Computed values

Formula	Space group	System	Method	Remark	Result	experimental value
Ti5Mo3C2N2	C2	neutral Mo vacancy (next to 1 C and 2 N), 36-atom cell, from the pure elements	LDA	doubtful: it includes the strain energy of another functional's geometry	formation energy 3.10 eV	-
Hf2NbS3Te3	P3m1	Bi substituting for Nb, 1 in 4	PET-OMat-S (machine-learned potential)	doubtful: it includes the strain energy of another functional's geometry	substitution energy 2.13 eV	-
La2YNi2B2N3	I4/mmm	(1 0 0) surface, d_slab = 5.5 Å	HSE06	doubtful: it includes the strain energy of another functional's geometry	surface energy 1.66 J/m²	-
Mn3Co	I4/mmm	(1 0 0) surface, d_slab = 3.5 Å	HSE12	-	calculated band gap 0.00 eV	-
TaWGe2Si2	P4/mmm	(1 1 0) surface, d_slab = 11.6 Å	PBEsol	-	work function 4.43 eV	-
Y2Se3	C2/c	(010) surface, 18.0 Å film	mBEEF	-	ionization potential 5.84 eV	-
CaZnSbH	P3m1	neutral missing zinc atom, 36-atom cell, chemical potentials of the pure elements	HSE06	doubtful: it includes the strain energy of another functional's geometry	formation energy 2.18 eV	-
Mg2Y	I41/amd	-	HSE06	-	density of states within about 0.4 eV of the Fermi level 0.721 states/eV per atom	-
Mn4Al3	-	thin (001)-oriented layer, around 10 Å thick, {100} surface in the parent cubic setting, substitutional In on the outermost Al sites	PBEsol	-	mean distance to the nearest neighbour 2.495 Å; height between the outermost atoms 9.518 Å; distance from a replaced site to the nearest atom of the rest of the film 2.818 Å	-
monoclinic aluminum niobate	-	(1 1 0) surface, d_slab = 10.7 Å	PBEsol	-	ionization potential 7.09 eV	-
alpha′-aluminum hydride	-	neutral missing aluminum atom (site 1 of 2), 72 atoms per supercell	HSE06	-	calculated widest gap near the Fermi level 3.590 eV; calculated gap between filled and empty levels 0.000 eV	undoped AlH3 (R-3c): optical gap = 3.72 eV (powder, UV-vis diffuse reflectance absorption edge)
MoVSeTe3	C2/m	-	PBEsol+SOC	-	density of states within about 0.4 eV of the Fermi level 0.649 states/eV per atom	-
Fr3Ag3Sb2	R-3m	substitutional mercury impurity at the silver site, substituted fraction x = 1/12	HSE06	doubtful	substitution energy 0.67 eV	-
2H-niobium disulfide	P63/mmc	substitutional chlorine impurity at the sulfur site, substituted fraction x = 1/16	r2SCAN+D3(BJ)	-	lattice constant a 3.331 Å; lattice constant c 12.03 Å; mean distance from the doped site to its 3 nearest neighbours 2.584 Å; change in volume per atom 0.613 %	-
Bi2Sb2Te3	R-3m	(11-20) surface, 8.7 Å film	HISS	-	calculated smallest direct gap 0.587 eV	-
La6GaSb2	P-62m	(10-10) surface, 22.1 Å film	r2SCAN+D3(BJ)-ATM+SOC	doubtful: it includes the strain energy of another functional's geometry	surface energy 0.91 J/m²	-